{"formula": "ordered Hf2In0.5Al0.5", "sg": "No. 65", "xc": "GAM", "electronic density of states near the Fermi level (within about 0.2 eV) [states/eV per atom]": 0.410}
{"formula": "ordered TiW0.5Mo0.5Cr", "sg": "No. 12", "xc": "OFR2", "electronic density of states near the Fermi level (within about 0.2 eV) [states/eV per atom]": 0.543}
{"formula": "TaHf2S2Se4", "sg": "No. 8", "xc": "r2SCAN", "electronic density of states near the Fermi level (within about 0.2 eV) [states/eV per atom]": 0.402}
{"formula": "CdCoO2", "sg": "P4/nmm", "xc": "r2SCAN", "remark": "not the ground state", "electronic density of states near the Fermi level (within about 0.2 eV) [states/eV per atom]": 0.392, "spin polarisation near the Fermi level [%]": -96.50, "largest local spin magnetic moment μ_spin [μ_B]": 2.503}
{"formula": "ZrCrAl6", "sg": "No. 123", "xc": "optB88-vdW+SOC", "electronic density of states near the Fermi level (within about 0.2 eV) [states/eV per atom]": 0.423, "largest local spin magnetic moment μ_spin [μ_B]": 1.810, "max. abs. orbital moment on a single atom [μ_B]": 0.009}
{"formula": "Fe6PtPd", "sg": "Fm-3m", "xc": "r2SCAN", "electronic density of states near the Fermi level (within about 0.2 eV) [states/eV per atom]": 0.964, "spin polarisation near the Fermi level [%]": -72.19, "largest local spin magnetic moment μ_spin [μ_B]": 3.069}
{"formula": "Pt5Ag", "sg": "No. 189", "xc": "PBEsol", "electronic density of states near the Fermi level (within about 0.2 eV) [states/eV per atom]": 1.596, "polycrystalline shear modulus in the Voigt-Reuss-Hill approximation [GPa]": 60.12, "isotropic Young's modulus in the Voigt–Reuss–Hill (VRH) scheme [GPa]": 166.7, "c11 [GPa]": 347.9, "c12 [GPa]": 204.6, "c13 [GPa]": 183.4}
{"formula": "Ti2Sn", "sg": "No. 194", "xc": "r2SCAN+rVV10", "electronic density of states near the Fermi level (within about 0.2 eV) [states/eV per atom]": 0.462}
{"formula": "NiCo6Ge", "sg": "No. 187", "case": "+0.75% biaxial strain in the (0001) plane", "xc": "LDA", "electronic density of states near the Fermi level (within about 0.2 eV) [states/eV per atom]": 1.288, "spin polarisation near the Fermi level [%]": -63.76, "largest local spin magnetic moment μ_spin [μ_B]": 1.345}
{"formula": "Ga3BN3P", "sg": "No. 8", "case": "at 9 GPa", "xc": "MS2", "electronic density of states near the Fermi level (within about 0.2 eV) [states/eV per atom]": 0.024}
{"formula": "ordered Sr0.5Ca0.5AuGa", "sg": "No. 164", "case": "-2% uniaxial strain along [0001]", "xc": "PBEsol+D3(BJ)+SOC", "remark": "doubtful: the k-mesh, or the interpolation on it, may be too coarse", "electronic density of states near the Fermi level (within about 0.2 eV) [states/eV per atom]": 0.555}
{"formula": "Fe3Mn3Pt2Ni2", "sg": "Pm", "xc": "PBEsol", "electronic density of states near the Fermi level (within about 0.2 eV) [states/eV per atom]": 1.206, "spin polarisation near the Fermi level [%]": 9.11, "largest local spin magnetic moment μ_spin [μ_B]": 2.608}
{"formula": "BiTeSe3", "sg": "P21/m", "xc": "PBEsol", "electronic density of states near the Fermi level (within about 0.2 eV) [states/eV per atom]": 0.356}
{"formula": "hcp cobalt", "sg": "No. 194", "case": "-2.4% uniaxial strain along [1-100], other dimensions held", "xc": "PBEsol", "electronic density of states near the Fermi level (within about 0.2 eV) [states/eV per atom]": 0.851, "spin polarisation near the Fermi level [%]": -61.06, "largest local spin magnetic moment μ_spin [μ_B]": 1.543, "energy relative to the unstrained structure [meV per atom]": 8.743, "applied uniaxial stress (σ > 0 for tension) [GPa]": -11.30, "expt.": "unstrained Co (P63/mmc): ordered moment = 1.71 μB (powder, for Co)"}
{"formula": "InGaSe3", "sg": "P63/mmc", "case": "on the lattice of InGaS3", "xc": "optB88-vdW", "electronic density of states near the Fermi level (within about 0.2 eV) [states/eV per atom]": 0.057}
{"formula": "Sc2HfAs3", "sg": "I4/mmm", "xc": "LAK", "electronic density of states near the Fermi level (within about 0.2 eV) [states/eV per atom]": 0.254}
{"formula": "AgCu", "sg": "R-3m", "xc": "r2SCAN+rVV10", "electronic density of states near the Fermi level (within about 0.2 eV) [states/eV per atom]": 0.273, "mean Fermi velocity ⟨vF⟩ [10⁵ m/s]": 12.80}
{"formula": "CdSnBi2", "sg": "No. 225", "xc": "LDA (VWN)", "electronic density of states near the Fermi level (within about 0.2 eV) [states/eV per atom]": 0.591, "mean Fermi velocity ⟨vF⟩ [10⁵ m/s]": 8.413}
{"formula": "CsCl-type yttrium antimonide", "sg": "No. 221", "xc": "rVV10", "electronic density of states near the Fermi level (within about 0.2 eV) [states/eV per atom]": 0.959}
{"formula": "Ta4VPd", "sg": "Amm2", "case": "+1% uniaxial strain along [100]", "xc": "r2SCAN", "electronic density of states near the Fermi level (within about 0.2 eV) [states/eV per atom]": 0.857, "energy relative to the unstrained structure [meV per atom]": 0.792, "applied uniaxial stress (σ > 0 for tension) [GPa]": 1.531}
{"formula": "CoPtCu6", "sg": "No. 187", "xc": "r2SCAN+rVV10", "electronic density of states near the Fermi level (within about 0.2 eV) [states/eV per atom]": 0.506, "spin polarisation near the Fermi level [%]": -38.08, "largest local spin magnetic moment μ_spin [μ_B]": 1.940}
{"formula": "MAX-phase Zr2InN", "case": "-0.8% biaxial strain in the (0001) plane", "xc": "r2SCAN", "electronic density of states near the Fermi level (within about 0.2 eV) [states/eV per atom]": 0.396, "energy relative to the unstrained structure [meV per atom]": 1.705, "average of the two in-plane principal stresses (tension taken as positive) [GPa]": -2.008}
{"formula": "Mo4Ir2PtAg", "sg": "No. 25", "case": "+2.25% biaxial strain in the (001) plane", "xc": "PBEsol", "electronic density of states near the Fermi level (within about 0.2 eV) [states/eV per atom]": 0.596, "energy relative to the unstrained structure [meV per atom]": 26.20, "average of the two in-plane principal stresses (tension taken as positive) [GPa]": 12.24}
{"formula": "silver gallium telluride (AgGaTe2)", "sg": "No. 140", "xc": "LDA", "electronic density of states near the Fermi level (within about 0.2 eV) [states/eV per atom]": 0.199}